DFT results

## NaCl-type gallium telluride, under 6 GPa pressure
HSE06 results
V/N: 22.9 Å³/atom
experiment: GaTe (C2/m) at ambient pressure: volume 29.94 Å³/atom (diffraction)